Computed values

TaW3Mo4Ru4Pt4 (Immm), -3% biaxial strain in the (001) plane by PBEsol → volume per atom 14 Å^3/atom
Ga4AlAsP4 (Imm2) by HSE06 → volume per atom 21 Å^3/atom
TiSe2 (P63mc) by r²SCAN+D3(BJ) → volume per atom 22 Å^3/atom; vs observed: TiSe2 (P-3m1): volume 21.80 Å³/atom (diffraction)
MnAu3Cd (P21/m) by HSE06 → volume per atom 18 Å^3/atom